{"formula": "Sc2Ni2Ge", "sg": "Immm", "xc": "r2SCAN", "density ρ [g/cm3]": 5.94, "cohesive energy [eV per atom]": 4.91, "DOS at EF [per eV per atom]": 0.69}
{"formula": "CsMnTcF6", "sg": "Imma", "xc": "r2SCAN", "net spin moment [μ_B/atom]": 0.00}
{"formula": "V2CoB6", "sg": "R-3m", "xc": "PBE", "average volume per atom [Å3/atom]": 7.8}
{"formula": "rock-salt rubidium iodide", "xc": "r2SCAN+rVV10", "bulk elastic modulus [GPa]": 13, "measured": "bulk modulus 11.1 GPa"}